Computed values

Measurements on unstrained SiO2 (C2221) find a volume of 15.08 Å³/atom (diffraction). With DFT (PBE), we obtain for orthorhombic tridymite (silicon(IV) oxide) in No. 20 (ε_[100] = -1%, uniaxial) a volume per atom of 15.5 Å³ per atom.

With DFT (LDA), we obtain for trigonal InGa2As3 in No. 156 a volume per atom of 24.0 Å³ per atom.

With PET-MAD-S 1.6+D3(BJ) (machine-learned potential), we obtain for tetragonal CaSnF4 in No. 129 a volume per atom of 14.5 Å³ per atom.

Calculations on MoSnS4 in P-6m2 with rev-vdW-DF2 yield a volume per atom of 20.3 Å³ per atom.

With PET-OMat-S (machine-learned potential), we obtain for W2NiCuAl4 in P4/mmm (+1.6% biaxial strain in the (001) plane) a volume per atom of 14.5 Å³ per atom.

Calculations on ZnSiN2 in P-6m2 with DFT (PBEsol) yield a volume per atom of 11.4 Å³ per atom.

With PET-MAD-S 1.6+D3(BJ) (machine-learned potential), we obtain for trigonal Sn7Ge3Si2 in No. 156 (ε_[1-100] = -1.6%, uniaxial) a volume per atom of 28.9 Å³ per atom.

Measurements on SiC (R3m) find a volume of 10.35 Å³/atom (diffraction). Calculations on orthorhombic carborundum in No. 58 with GFN1-xTB (tight binding) yield a volume per atom of 11.6 Å³ per atom.

As measured, unstrained AgBiSe2 (R-3m) has a volume of 24.77 Å³/atom (diffraction). Calculations on rhombohedral AgBiSe2 in R-3m (-0.8% biaxial strain in the (10-10) plane) with PET-OMat-S (machine-learned potential) yield a volume per atom of 25.0 Å³ per atom.

In experiments on ScN (Fm-3m), the volume is 10.94 Å³/atom (diffraction). Calculations on layered hexagonal scandium(III) nitride with PET-MAD-S 1.6 (machine-learned potential) yield a volume per atom of 13.3 Å³ per atom.

With DFT (PBE), we obtain for Ta5NbN6 in R3 (at 12 GPa) a volume per atom of 12.6 Å³ per atom.

With DFT (PBEsol), we obtain for Ge3SiO8 in Cmmm (+2% biaxial strain in the (001) plane) a volume per atom of 9.3 Å³ per atom.

With DFT (PBE), we obtain for cubic Cs2PtAuO6 in No. 225 a volume per atom of 15.4 Å³ per atom.

Calculations on hexagonal TaSSe in No. 186 with PBE+D3(BJ) yield a volume per atom of 20.2 Å³ per atom.

In the lab, unstrained GaAs (F-43m) shows a volume of 22.59 Å³/atom (diffraction). Calculations on zinc-blende gallium monoarsenide in No. 216 (under biaxial strain of +1.5% in the (001) plane) with DFT (PBE) yield a volume per atom of 24.1 Å³ per atom.

Calculations on hexagonal SrHfRu6Si4 in No. 191 with DFT (PBEsol) yield a volume per atom of 15.7 Å³ per atom.

With DFT (PBEsol), we obtain for TlSnF3 in Pm-3m (at 1.5 GPa) a volume per atom of 19.3 Å³ per atom.

With PET-OMat-S (machine-learned potential), we obtain for monoclinic GeSi2N4 in No. 11 a volume per atom of 11.3 Å³ per atom.

Experiment gives BN (P63/mmc) a volume of 9.04 Å³/atom (diffraction). Calculations on h-boron nitride in No. 194 with rVV10 yield a volume per atom of 9.2 Å³ per atom.

Calculations on monoclinic NbMoS4 in No. 10 (at 1 GPa) with PBE+D3(BJ) yield a volume per atom of 17.1 Å³ per atom.

Calculations on monoclinic Ta2Nb2V3N7 in No. 12 (under biaxial strain of +1.2% in the (001) plane) with PET-OMAD-S (machine-learned potential) yield a volume per atom of 9.8 Å³ per atom.

In experiments on Sn (Fd-3m), the volume is 34.19 Å³/atom (diffraction). With DFT (r2SCAN), we obtain for diamond cubic elemental tin a volume per atom of 35.4 Å³ per atom.

Experimentally, unstrained Cu3SbS4 (I-42m) has a volume of 19.55 Å³/atom (diffraction). Calculations on famatinite (Cu3SbS4) (under biaxial strain of +1.5% in the (001) plane) with DFT (LDA) yield a volume per atom of 18.8 Å³ per atom.

Calculations on RuIrO4 in P21/c (-3% biaxial strain in the (001) plane) with MACE-MPA-0 (machine-learned potential) yield a volume per atom of 9.8 Å³ per atom.

With DFT (LDA), we obtain for rhombohedral Li2ClI in No. 166 a volume per atom of 20.0 Å³ per atom.

With PET-OMat-S (machine-learned potential), we obtain for monoclinic In5Al2GaS8 in No. 5 a volume per atom of 24.8 Å³ per atom.

With DFT (PBE), we obtain for Fe6Co6PtNi in P4mm a volume per atom of 11.8 Å³ per atom.

Calculations on orthorhombic CdSnO2 in No. 36 with DFT (LDA) (remark: doubtful: it relaxed to a cell whose proportions differ from the given one's by over 8%) yield a volume per atom of 14.3 Å³ per atom.

With DFT (r2SCAN), we obtain for tetragonal K4Cd2CS2 in No. 123 a volume per atom of 26.7 Å³ per atom.

With GFN1-xTB (tight binding), we obtain for monoclinic InGa2N3 in No. 8 (under biaxial strain of +3% in the (001) plane) a volume per atom of 14.8 Å³ per atom.

Calculations on tetragonal SnCuO2 in No. 99 with DFT (LDA) yield a volume per atom of 14.6 Å³ per atom.

With DFT (LDA), we obtain for trigonal Cu2PbSnS5 in No. 156 (at 0.5 GPa) a volume per atom of 17.9 Å³ per atom.